Computed values

Calculations on Mg$_{5}$O$_{6}$Ta (C2/m, #12) with PBEsol+SOC (remark: doubtful: a missing or small moment may come from starting with too little spin, or none) yield a density of states within about 0.4 eV of the Fermi energy of 0.430 states/eV per atom.
Calculations on Li$_{2}$MgSe$_{4}$Sn (I$\bar{4}$, #82) with PBEsol yield an orientationally averaged effective hole mass (harmonic average) of 0.509 m0, a G$_{VRH}$ of 11.98 GPa, an E$_{VRH}$ of 31.97 GPa, a C$_{11}$ of 40.31 GPa, a C$_{12}$ of 25.15 GPa and a C$_{13}$ of 28.89 GPa.
Calculations on Bi$_{2}$Ga$_{2}$In$_{3}$P$_{3}$ (R3m, #160) (on the lattice of In3Ga2P3Sb2) with PBEsol yield a calculated band-gap energy of 0.00 eV.
Calculations on Be$_{7}$CdS$_{5}$Se$_{3}$ (P3m1, #156) (+1% biaxial strain in the (0001) plane) with DD-r2SCANH yield a calculated band-gap energy of 3.54 eV.
Calculations on Cl$_{2}$ILi (P6$_{3}$/mmc, #194) with PET-OMAD-S (machine-learned potential) yield a mean atomic volume of 25.6 Å^3/atom.
Calculations on SnBr2I2 (C2/c) (at 4.5 GPa) with HSE06+D3(BJ) yield a calculated direct gap E$_{g}$,dir of 2.635 eV.
With TM, we obtain for WPtAgAl (F-43m) a density of states within about 0.2 eV of the Fermi energy of 1.196 states/eV per atom and a ⟨v$_{F}$⟩ of 1.900 10⁵ m/s.
Calculations on Al$_{4}$AsPSb$_{2}$ (R3m, #160) (+3.6% shear strain between [1-100] and [11-20]) with HSE06 yield a calculated direct gap E$_{g}$,dir of 1.044 eV, an energy relative to the unstrained structure of 4.270 meV/atom and a tangential stress of 1.498 GPa.
Calculations on ordered K$_{0.25}$Rb$_{0.75}$ClF (Amm2, #38) ([001], [100] shear strain component = +3.6%) with M08-HX yield a calculated direct gap E$_{g}$,dir of 7.854 eV.
With LAK, we obtain for InGaNAs (Pmc21) a calculated band-gap energy of 0.35 eV.
Experiment gives SiC (6-layer polytype, P63mc) at ambient pressure a volume of 10.36 Å³/atom (diffraction). With PET-OMat-S (machine-learned potential), we obtain for 6H-silicon carbide (at 5 GPa) a mean atomic volume of 10.3 Å^3/atom.
With rVV10, we obtain for BiSSbTe$_{2}$ (Cm, #8) (+2% uniaxial strain along [010]) (remark: without LO-TO splitting) an ω$_{max}$(Γ) of 197 1/cm.
With rVV10, we obtain for germanium(IV) fluoride (I$\bar{4}$3m, #217) a lowest optical-branch frequency at the BZ center (negative for an imaginary mode) of 132.8 1/cm.
With HSE06, we obtain for HfRu$_{3}$Zr$_{2}$ (P4/mmm, #123) (remark: without LO-TO splitting) an ω$_{max}$(Γ) of 282 1/cm.
Calculations on CrIr$_{3}$Ni$_{3}$V (P$\bar{6}$m2, #187) with MACE-MPA-0 (machine-learned potential) (remark: without LO-TO splitting) yield an ω$_{max}$(Γ) of 238 1/cm.
With PBEsol, we obtain for Ni$_{2}$Si$_{2}$Sr (I4/mmm, #139) (-3.6% biaxial strain in the (001) plane, other dimensions held) a calculated band-gap energy of 0.00 eV.